Simulation summary

Q: What does r2SCAN give for neutral v_Zn in tetragonal CdMgTe4Zn2 (space group I-4, #82) (Zn-rich chemical potentials)?
A: The defect formation enthalpy ΔH_f is 3.00 eV.

Task: estimate the r2SCAN, against HSE06's band edges result for Sb_Si in tetragonal As4HgMgSi2 (space group I-4, #82).
Answer: donor transition level below the conduction band minimum 0.10 eV and ionisation energy of the defect's deepest level with respect to the closer band edge 0.10 eV

Task: estimate the G0W0 with spin-orbit coupling result for monoclinic AlBi3S6 (space group P21/m, #11).
Answer: theoretical bandgap energy 1.74 eV

Task: estimate the r2SCAN result for the rhombohedral C2N2NbZr3(01-18) surface (space group R-3m, #166).
Answer: NH3 adsorption energy ΔE_ads in the molecular state from r2SCAN -1.02 eV

Q: What does r2SCAN+rVV10, against HSE06's band edges give for Cr_Si in dehydroxylated pyrophyllite (Al2O11Si4)?
A: The donor transition level below the conduction band minimum is 5.38 eV, the energy of the defect's acceptor level (E_VBM = 0) is 3.48 eV and the ionisation energy of the defect's deepest level with respect to the closer band edge is 2.63 eV.

Q: What does DD-r2SCANH with spin-orbit coupling give for orthorhombic LaO3Sc?
A: The smallest vertical gap relative to the band gap E_g, both from DD-r2SCANH is 0.00 eV.

Q: What does r2SCAN give for tetragonal CoIn4 (space group P4/mmm, #123)?
A: The average volume per atom is 23.3 A^3/atom.

Q: What does r2SCAN give for the rhombohedral F6MgPb(0001) surface (space group R-3, #148)?
A: The valence band maximum below the vacuum level is 10.20 eV.

Task: estimate the rev-vdW-DF2 result for rhombohedral LiS2Tb (space group R-3m, #166) (remark: 4f moments left out).
Answer: net magnetic moment μ 0.00 μB per atom

Task: estimate the r2SCAN result for the (20-3) surface of Pb5Bi2S8 (space group C2/m).
Answer: E_surf 0.34 J/m2

Task: estimate the HSE06+D3 result for orthorhombic HgSeSn (space group Cmme, #67).
Answer: heat of formation -0.28 eV atom⁻¹

Task: estimate the r2SCAN+U result for neutral v_O in tetragonal Li4NpO5 (space group I4/m, #87).
Answer: change in net magnetic moment per vacancy 0.00 Bohr magnetons

Q: What does the RPA on parting layers (on PBEsol's orbitals, with r2SCAN+rVV10's spacing and relaxation) give for monoclinic F8In2Zn3 (space group C2/m, #12)?
A: The exfoliation energy in the random phase approximation is 6.8 meV Å⁻².

Q: What does r2SCAN+rVV10 give for tetragonal S2Sn (space group I-42d, #122)?
A: The heat of formation is -0.41 eV atom⁻¹.
In experiments on S2Sn (P-3m1), the formation enthalpy is -167 kJ/mol (298 K).

Q: What does r2SCAN give for orthorhombic N6WZr3 (space group Iba2, #45)?
A: The theoretical bandgap energy is 1.78 eV.

Q: What does r2SCAN give for YZn3 (space group Pnma)?
A: The heat of formation is -0.41 eV atom⁻¹.
Experimentally, it has a formation enthalpy of -160 kJ/mol (give or take 0.02, extrapolated from higher temperatures, at 298 K, from the vapour pressure of zinc).

Task: estimate the r2SCAN for the defects, against the other code's G0W0 band edges result for fresnoite (Ba2O8Si2Ti).
Answer: p-type doping limit above the G0W0 VBM 2.75 eV

Task: estimate the r2SCAN result for trigonal B24Ru15V (space group P3m1, #156) (remark: the magnetic order is undecided).
Answer: net magnetic moment μ 0.01 μB per atom

Task: estimate the r2SCAN+U, Reuss's bound at 300 K result for brunogeierite (Fe2GeO4).
Answer: bulk modulus at 300 K (Reuss average, r2SCAN+U) 179.7 GPa
Experimentally, Fe2GeO4 (Fd-3m) has a bulk modulus of 196 GPa.

Q: What does r2SCAN give for orthorhombic AlC2Nb4 (space group Cmcm, #63)?
A: The theoretical density is 7.14 g cm⁻³, the energy above the lowest-energy combination of other phases is 46 meV/atom, the cohesive energy of the solid is 6.91 eV atom⁻¹ and the Fermi-level density of states is 0.41 per eV per atom.

Task: estimate the r2SCAN+rVV10 result for La5GeS4 (space group I4/m).
Answer: bulk elastic modulus 79 GPa

Q: What does r2SCAN give for tetragonal Cs3I7Tl2 (space group I4/mmm, #139)?
A: The net magnetic moment μ is 0.00 μB per atom.

Q: What does r2SCAN give for interstitial Ag in Zn2SiO4 (space group I-42d)?
A: The binding energy for single-Ag insertion is -3.32 eV, the ΔV_rel(Ag_i) is 31.4 Å3 and the M_tot(host cell + one Ag atom) − M_tot(host cell) is 0.00 Bohr magnetons.

Q: What does r2SCAN give for triclinic F48Ga8Ta7V (space group P1, #1)?
A: The average volume per atom is 16.7 A^3/atom.